Compound; Symmetry; Case; experiment; Theory; Result
VIr3; #221; -; -; r²SCAN; calculated energy gap 0.00 eV
K5Th2F13; Amm2; -; -; an optimally tuned hybrid with spin-orbit coupling; calculated energy gap 11.19 eV
Cs2AgCuO2; Pnnm; -; -; r²SCAN; mean atomic volume 28.0 A^3/atom
NaBi(CO3)2; #111; -; -; r²SCAN; mean atomic volume 17.3 A^3/atom
Ba2InTaO6; Fm-3m; -; -; G0W0 from r2SCAN; "smallest vertical quasi-particle gap at the G₀W₀ level with an r²SCAN reference 6.39 eV; energy difference between the lowest direct and fundamental quasiparticle gaps (G₀W₀, r²SCAN starting point) 0.00 eV"
Cs2CaYI6; #187; -; -; r²SCAN; formation energy per atom -1.72 eV atom⁻¹
KLaTc2O6; #225; -; -; r²SCAN; "max. atomic moment 1.42 μ_B; magnetisation μ0M 0.00 T; energy advantage of parallel spin alignment over the best alternative arrangement -433.2 meV per magnetic atom"
HgGa2Te4; Cmce; -; -; r2SCAN+rVV10; mean atomic volume 32.8 A^3/atom
Li14Ba2Pt3; #155; nonmagnetic calculation; -; r²SCAN; mean atomic volume 19.8 A^3/atom
HgAs; Pbca; -; -; r²SCAN; net spin moment 0.00 Bohr magnetons per atom
BaCdGe; #62; -; -; PBE; formation energy per atom -0.49 eV atom⁻¹
LaBr2; #194; -; -; PBE; "max. atomic moment 0.36 μ_B; magnetisation μ0M 0.10 T; energy advantage of parallel spin alignment over the best alternative arrangement 0.0 meV per magnetic atom"
LiVOF4; #2; -; -; r²SCAN; net spin moment 0.00 Bohr magnetons per atom
W2Pt6In2P; #123; -; -; r²SCAN; mean atomic volume 16.2 A^3/atom
RbCa2Tl; #225; -; -; r²SCAN; "crystallographic density Dx 4.47 g/cm3; formation energy with respect to competing phases 229 meV per atom; cohesion energy 1.85 eV atom⁻¹; N(EF) 0.03 per eV per atom"
Tl2O3; #4; -; Tl2O3 (Ia-3): volume = 14.62 Å³/atom (diffraction); r²SCAN; mean atomic volume 14.5 A^3/atom